Au3Ag3Sn2 (P-6m2) by MACE-MPA-0 (machine-learned potential) (remark: without LO-TO splitting) -> highest phonon wavenumber at q = 0 (without LO–TO splitting) 126 cm^-1
RuWN2 (P3m1) by DFT (PBE) -> unit-cell edge length a 2.892 angstrom, lattice parameter c 6.393 angstrom, crystallographic density Dx 11.22 g/cm3, avg. NN distance rNN 2.018 angstrom
InAlN2 (P3m1) by PBE+D2 -> calculated smallest direct gap 1.022 eV [lab value: Al0.5In0.5N (alloy, wurtzite, P63mc): optical gap 2.56 eV (film, sputtered on sapphire, degenerate n-type 10^20-10^21 cm-3, Burstein-Moss shifted)]
AgNiF4 (P2_1/c) by PBE+U -> highest spin magnetic moment among all atomic sites 1.820 μB
tellurium (Pmma) by SevenNet-0 (machine-learned potential) -> structural energy difference relative to the P3221 form 0.00 meV/atom
Ni7Si4 (P-6m2), +1% biaxial strain in the (0001) plane, other dimensions held by MACE-MPA-0 (machine-learned potential) -> E(ε) − E(0) 3.439 meV/atom, half-trace of the in-plane stress tensor (compression negative) 4.661 GPa
Pd3Bi2AlI2 (I-4m2), at 1.5 GPa by PBE+D3(BJ) -> atomic volume 24 Å³/atom
InBAsSb (Pmm2) by DFT (PBEsol) -> density of states N(E) averaged over approximately EF ± 0.2 eV 0.469 states/eV per atom, avg. Fermi velocity vF 6.428 10⁵ m/s
Pt3Mg3Ga2 (Pmm2) by SevenNet-l3i5 (machine-learned potential) -> ΔEf -0.6 eV per atom
IrPtNi2Si4 (Pm) by LAK -> density of states N(E) averaged over approximately EF ± 0.2 eV 0.258 states/eV per atom
manganese sulfide (Fm-3m) by PET-OMat-S (machine-learned potential) (remark: not the ground state) -> G_Hill 51.30 GPa, Hill Young's modulus EH 120.3 GPa, C11 147.4 GPa, C12 17.99 GPa, C44 43.89 GPa, Poisson's ratio (Hill) 0.172 [lab value: C11 143 GPa (NaCl structure), C12 74 GPa (NaCl structure), C44 52 GPa (NaCl structure)]
LiAg2 (P-3m1) by DFT (PBE) -> atomic volume 17 Å³/atom
RbCl (Pm-3m), -0.5% biaxial strain in the (110) plane by DFT (PBEsol) -> E(ε) − E(0) 0.248 meV/atom, half-trace of the in-plane stress tensor (compression negative) -0.200 GPa
corderoite (Hg3S2Cl2), at 4 GPa by PBE+D3(BJ) -> softest optical mode frequency at q = 0 (negative if unstable) 37.24 cm^-1
α-WB (I41/amd), -4.5% uniaxial strain along [001] by DFT (PBEsol) -> atomic volume 10 Å³/atom [lab value: unstrained WB (I41/amd): volume 10.27 Å³/atom (diffraction)]
Ta2VMn (P2/m), +1% biaxial strain in the (001) plane by DFT (PBE) -> atomic volume 15 Å³/atom
ordered GaTe0.25Se0.5S0.25 (P3m1), -1.2% biaxial strain in the (0001) plane by RPBE+D3 -> calculated bandgap energy 0.7 eV
ordered Sn0.25Si0.25Ge0.5 (Cm), +1% biaxial strain in the (001) plane by r2SCAN meta-GGA -> unit-cell edge length a 13.77 angstrom, b 4.156 angstrom, lattice parameter c 7.116 angstrom, crystallographic density Dx 4.842 g/cm3, avg. NN distance rNN 2.469 angstrom, shortest bond length from Si to its first coordination sphere 2.395 angstrom
zinc oxide, atomically thin sheet by DFT (PBEsol) -> VBM depth below vacuum 4.2 eV
Ba2CdGe2O7 (P-42_1m) by AM05 -> calculated smallest direct gap 3.139 eV
Co3PtTe4 (P2/m) by DFT (PBE) -> atomic volume 19 Å³/atom
TiNb3O8 (Immm) by r²SCAN+rVV10 -> density of states N(E) averaged over approximately EF ± 0.4 eV 0.351 states/eV per atom
fcc rhodium by r2SCAN meta-GGA -> density of states N(E) averaged over approximately EF ± 0.2 eV 1.250 states/eV per atom, avg. Fermi velocity vF 6.354 10⁵ m/s, G_Hill 163.7 GPa, Hill Young's modulus EH 411.8 GPa, C11 447.3 GPa, C12 201.4 GPa [lab value: shear modulus 153 GPa, Young's modulus 386 GPa (293 K, 99% purity), C11 412.6 GPa (single crystal, 300 K), C12 194 GPa (fcc, 300 K)]
Ga3Al4As7 (R3m), R3m order with 43% unlike pairs by DFT (PBE) -> crystallographic density Dx 4.225 g/cm3, avg. NN distance rNN 2.483 angstrom, unit-cell edge length a 4.059 angstrom, lattice parameter c 69.53 angstrom
MnFeNi2 (C2/m), +1% uniaxial strain along [100] by DFT (PBE) (remark: not the ground state) -> atomic volume 11 Å³/atom
hafnium oxide (Pbca) by revPBE -> calculated smallest direct gap 4.043 eV [lab value: HfO2 (phase not stated): smallest direct gap 5.9 eV]
ordered Cd0.5Hg0.5Se0.5Te0.5 (Pmm2) by PET-OMat-S+D3(BJ) (machine-learned potential) -> softest optical mode frequency at q = 0 (negative if unstable) 15.70 cm^-1
InBeP (P4/nmm) by DFT (PBE) (remark: without LO-TO splitting) -> highest phonon wavenumber at q = 0 (without LO–TO splitting) 544 cm^-1
Sr2TeSeO6 (Pm) by DFT (PBEsol) -> calculated smallest direct gap 2.692 eV
silver indium oxide (Pmma) by DFT-LDA -> atomic volume 15 Å³/atom [lab value: AgInO2 (R-3m): volume 14.63 Å³/atom (diffraction)]
Na2FeO4 (Cmcm), spins alternating (001) planes by LDA+U -> magnetic moment 0.0 Bohr magnetons per atom
InAl2P3 (P3m1), -1% uniaxial strain along [1-100] by DFT (PBE) (remark: without LO-TO splitting) -> highest phonon wavenumber at q = 0 (without LO–TO splitting) 429 cm^-1